Simulation summary

Q: What does RPA, on RPBE's structures give for the perovskite CaFeO3 (010) surface in Pnma (sites: 1)?
A: The ΔE_H* (RPA) is -1.77 eV.

Q: What does r²SCAN give for the BaScO3 (110) surface in Pm-3m?
A: The work function Φ is 5.69 eV.

Task: estimate the r²SCAN+U result for the RbYMnWO6 (001) surface in P21.
Answer: adsorption energy of atomic hydrogen on a surface anion 0.25 eV

Q: What does r²SCAN+U give for Li4Fe5Ti2O12 in P21?
A: The net magnetic moment μ is 0.00 Bohr magnetons per atom.

Q: What does the study of a defect (r²SCAN, against HSE06's band edges) give for the point defect Mn_Hf in Hf(CN2)2 in Pbcn?
A: The defect formation energy (DFE) with E_F at the center of the band gap, under defect-favoring growth conditions is 1.83 eV.

Q: What does r²SCAN give for the Ti3PdO (211) surface in I4/mcm?
A: The E_surf is 1.97 J/m^2.

Task: estimate the r²SCAN result for purple gold (AuAl2).
Answer: enthalpy of formation -0.48 eV atom⁻¹
When it is measured, the formation enthalpy is -30.2 kcal/mol (298 K).

Task: estimate the GGA-PBEsol result for B1 LaSe.
Answer: volume per atom 27.3 Å^3/atom
When it is measured, the volume is 27.82 Å³/atom (diffraction).

Task: estimate the r²SCAN result for K2Cd3SiP4 in P-3m1.
Answer: mass density 3.85 g/cc and E_coh 2.71 eV atom⁻¹

Task: estimate the r²SCAN+rVV10 result for the Ag2ZnSiTe4 (102) surface in I-42m.
Answer: E_surf 0.40 J/m^2

Task: estimate the r²SCAN+U result for Gd3CuO6 in P-1.
Answer: theoretical energy gap 0.90 eV

Q: What does r²SCAN give for the Ti6In2O (001) surface in C2/m?
A: The adsorption energy E_ads of H at the r2SCAN level is -1.33 eV.

Q: What does HSEsol give for Cu7MgIn8Te16 in I-4?
A: The volume per atom is 30.2 Å^3/atom.

Task: estimate the r²SCAN result for the VAl (110) surface in Cmmm.
Answer: E_surf 1.92 J/m^2

Task: estimate the r²SCAN result for Ag18PdN6Se5O18 in P1.
Answer: mass density 6.63 g/cc, energy relative to competing phases 382 meV atom⁻¹ and E_coh 3.11 eV atom⁻¹

Task: estimate the r²SCAN result for the CuMgO2 (10-1) surface in C2/m.
Answer: non-dissociative NH3 adsorption energy with the r2SCAN functional -0.59 eV

Task: estimate the r²SCAN+rVV10 result for the NaPb2Se3 (101) surface in Immm.
Answer: work function Φ 5.00 eV

Q: What does r²SCAN+rVV10 give for Na3SmCl6 in R3 (remark: 4f moments left out)?
A: The net magnetic moment μ is 0.00 Bohr magnetons per atom.

Task: estimate the r²SCAN+rVV10 result for Sc4TiCo5 in P4/mmm (spin-paired calculation).
Answer: mass density 6.05 g/cc, E_coh 4.91 eV atom⁻¹ and DOS at E_F 0.661 per eV per atom

Q: What does r²SCAN give for Ga2Al2TiO8 in C2/m?
A: The mass density is 4.47 g/cc, the energy relative to competing phases is 10 meV atom⁻¹ and the E_coh is 5.93 eV atom⁻¹.

Q: What does r²SCAN give for LaNi2Ge3 in I4/mmm?
A: The net magnetic moment μ is 0.00 Bohr magnetons per atom.

Q: What does r²SCAN+rVV10 give for the Y5Si3 (10-10) surface in P63/mcm?
A: The E_surf is 1.54 J/m^2.

Q: What does r²SCAN+rVV10 give for In2SiSe in I-42d?
A: The G is 23 GPa and the E-modulus is 60 GPa.

Task: estimate the r²SCAN result for the PdPt3 (112) surface in I4/mmm.
Answer: work function Φ 5.57 eV

Task: estimate the DD-RSH-CAM with spin-orbit coupling result for Ag3CuS2 in I41/a.
Answer: theoretical energy gap 2.06 eV
Measurements on Ag3CuS2 (tetragonal, I41/amd) find a band gap of 1.05 eV (298 K, direct, approximate value).

Task: estimate the band alignment in G0W0 (on r²SCAN's bands) result for the K2HgO2 (001) surface in I4/mmm.
Answer: quasiparticle ionisation energy (IE) from G_0W_0 4.57 eV and G0W0 electron affinity 0.31 eV

Task: estimate the r²SCAN+rVV10 result for Ba2Rh2In in C2/c.
Answer: net magnetic moment μ 0.00 Bohr magnetons per atom

Task: estimate the r²SCAN result for CePd2Ga3 in P6/mmm.
Answer: mass density 8.67 g/cc and DOS at E_F 0.53 per eV per atom

Task: estimate the HSE result for Ba3In2O5Cl2 in I4/mmm.
Answer: theoretical min. direct gap 3.86 eV

Q: What does RPBE give for the CaLaNi2 (001) surface in Amm2?
A: The DFT-RPBE adsorption energy E_ad of molecularly adsorbed N2 is -0.61 eV.

Task: estimate the r²SCAN+rVV10 result for LaMgI5 in Cmcm.
Answer: volume per atom 37.9 Å^3/atom

Q: What does r²SCAN give for Pr2CuS in Cmcm?
A: The enthalpy of formation is -1.21 eV atom⁻¹.